{"compound": "lithium rhenium bromide (Li₂ReBr₆)", "space_group": "P-31m", "method": "HSE06", "remark": "not the ground state; doubtful: it includes the strain energy of another functional's geometry", "E_form [eV atom⁻¹]": -1.06}
{"compound": "niobium vanadium oxide (NbVO₅)", "space_group": "P4/nmm", "system": "(100)-oriented surface, d_slab = 16.9 Å", "method": "HSE06", "calculated energy gap [eV]": 3.07}
{"compound": "Ba2SrAg", "space_group": "R3m", "system": "(11-20) surface, 6.8 Å film", "method": "r2SCAN", "work function φ [eV]": 2.45}
{"compound": "Mg4RhNi", "space_group": "P4/mmm", "system": "(110) surface, 8.8 Å film", "method": "HSEsol", "calculated energy gap [eV]": 0.00}
{"compound": "Sc4Rh3Cu", "space_group": "P4/mmm", "method": "BEEF-vdW", "N(E) within ~0.4 eV of EF [states/eV per atom]": 0.534}
{"compound": "ordered PdSe₀.₅S₁.₅", "space_group": "Pc", "method": "r2SCAN+rVV10", "E_form [eV atom⁻¹]": -0.38}
{"compound": "Hf3S3Se2Te", "space_group": "Cm", "system": "sheet, 1 layer", "method": "r2SCAN-L", "calculated energy gap [eV]": 0.41}
{"compound": "strontium lanthanum gold germanide (SrLaAuGe)", "space_group": "F-43m", "system": "(110)-oriented surface, d_slab = 10.6 Å", "method": "WC", "N(E) within ~0.2 eV of EF [states/eV per atom]": 0.176}
{"compound": "Cu₄Zn₂SnGeSe₈", "space_group": "C2", "method": "PBEsol+D3(BJ)", "average volume per atom [Å3/atom]": 22.0}
{"compound": "Mg-Cu-Zn compound MgCu₂Zn₄", "space_group": "I4/mmm", "method": "vdW-DF3-opt1", "N(E) within ~0.4 eV of EF [states/eV per atom]": 0.293}
{"compound": "AgBi₂Se₃Cl", "space_group": "P2₁/m", "method": "PBEsol", "E_form [eV atom⁻¹]": -0.44}
{"compound": "lithium hafnium bromide (Li₂HfBr₆)", "space_group": "P-31m", "system": "neutral V_Li, supercell of 27 atoms", "method": "rev-vdW-DF2", "net spin magnetization integrated over the cell [μ_B]": 0.920, "maximum local spin moment [μ_B]": 0.092}
{"compound": "niobium metal (Nb)", "space_group": "P6₃/mmc", "measured": "Nb (Im-3m): density = 8.59 g/cm³", "method": "r2SCAN", "lattice parameter a [angstrom]": 5.475, "lattice parameter c [angstrom]": 8.657, "calculated density [g cm⁻³]": 8.237, "mean distance to the closest neighbouring atom [angstrom]": 2.822, "shortest interatomic distance [angstrom]": 2.670}
{"compound": "(001)-oriented ordered Mg₀.₅Hg₀.₅O surface", "space_group": "C2/c", "system": "d_slab = 10.7 Å", "method": "r2SCAN-L", "remark": "doubtful: it includes the strain energy of another functional's geometry", "E_surf [J/m^2]": 0.38}
{"compound": "Ca-La-Pt-In compound CaLaPt₄In₂", "space_group": "P-6m2", "method": "HISS", "N(E) within ~0.2 eV of EF [states/eV per atom]": 0.348}
{"compound": "Fe-Zn-Al compound FeZn₂Al₆", "space_group": "P-62m", "system": "neutral V_Zn, supercell of 27 atoms", "method": "PBEsol", "N(E) within ~0.4 eV of EF [states/eV per atom]": 0.501}
{"compound": "ordered HfSe₁.₈Te₀.₂", "space_group": "P3m1", "method": "r2SCAN+D3(BJ)", "N(E) within ~0.4 eV of EF [states/eV per atom]": 0.155}
{"compound": "calcite-type nickel(II) carbonate", "measured": "ordered moment = 1.9 μB (for Ni, at 4.5 K, by neutron diffraction, on a powder)", "method": "PBEsol", "remark": "not the ground state", "maximum local spin moment [μ_B]": 1.590}
{"compound": "Mg2CdSe3", "space_group": "Cc", "system": "(010) surface, 6.3 Å film", "method": "HSE06", "mean distance to the closest neighbouring atom [angstrom]": 2.531, "film thickness measured between the outermost atomic centers [angstrom]": 4.448, "shortest interatomic distance [angstrom]": 2.499}
{"compound": "Y-Ni-Sn compound Y₂Ni₂Sn", "space_group": "Immm", "system": "(010)-oriented surface, d_slab = 11.1 Å", "method": "HSE12", "calculated energy gap [eV]": 0.00}
{"compound": "ThPd2Ge2", "space_group": "I4/mmm", "system": "(100) surface, 4.3 Å film", "method": "PBEsol", "work function φ [eV]": 4.42}
{"compound": "Fe-Ru-Co-Ni compound FeRu₃Co₂Ni₂", "space_group": "Fmm2", "method": "PBEsol+DMFT", "largest paramagnetic-state d-shell local moment at long times [μ_B]": 1.864, "largest instantaneous d-shell moment m_inst [μ_B]": 2.420}
{"compound": "hafnium digermanide (HfGe₂)", "space_group": "Cmcm", "system": "neutral V_Hf, supercell of 30 atoms", "method": "PBEsol", "mean outward displacement of first-shell atoms from the defect site [angstrom]": -0.106, "largest displacement of a host atom [angstrom]": 0.198}
{"compound": "Y2Ir4RhB4", "space_group": "Fmmm", "system": "C substituting for B, 25% C", "method": "TPSS", "remark": "doubtful: the average over energy may be far from the value at the Fermi level itself, and can even change the other way", "N(E) within ~0.4 eV of EF [states/eV per atom]": 0.341}
{"compound": "MgWRh6", "space_group": "P4/mmm", "system": "Mo substituting for W, 1 in 4", "method": "r2SCAN", "N(E) within ~0.4 eV of EF [states/eV per atom]": 0.795}
{"compound": "Ti₂SbTe₂", "space_group": "R-3m", "system": "neutral Teᵢ, supercell of 35 atoms", "method": "rVV10", "N(E) within ~0.4 eV of EF [states/eV per atom]": 0.808}
{"compound": "cesium sodium lithium arsenide (Cs₂NaLi₃As₂)", "space_group": "Pm", "system": "K_Na, sublattice concentration 1/4", "method": "r2SCAN+D3(BJ)", "remark": "doubtful: it includes the strain energy of another functional's geometry", "substitution energy [eV]": 0.38}
{"compound": "AlGaS₂Se", "space_group": "Cc", "method": "r2SCAN-L", "enthalpy of mixing ΔH_mix from the I41md end members Ga₂S₂Se and Al₂S₂Se [meV per atom]": 1.892}
{"compound": "niobium aluminum boride (Nb₄AlB)", "space_group": "P4/mcc", "system": "(101)-oriented surface, d_slab = 5.8 Å", "method": "r2SCAN", "mean distance to the closest neighbouring atom [angstrom]": 2.361, "film thickness measured between the outermost atomic centers [angstrom]": 4.580, "shortest interatomic distance [angstrom]": 2.077}
{"compound": "CaY2Ru", "space_group": "P4/mmm", "method": "r2SCAN", "average volume per atom [Å3/atom]": 28.5}
{"compound": "HgZn₂SSe₂", "space_group": "Cm", "system": "I_Se (next to 2 Hg and 2 Zn), sublattice concentration 1/12", "method": "r2SCAN", "lattice parameter a [angstrom]": 13.60, "b-axis lattice constant [angstrom]": 4.035, "lattice parameter c [angstrom]": 5.831, "average distance from the dopant site to its 4 nearest neighbors [angstrom]": 2.933, "ΔV_atom/V_atom [%]": 2.555}
{"compound": "Mg6Pt2Ag", "space_group": "P-3m1", "system": "(10-10) surface, 4.0 Å film", "method": "HSE12", "calculated energy gap [eV]": 0.00}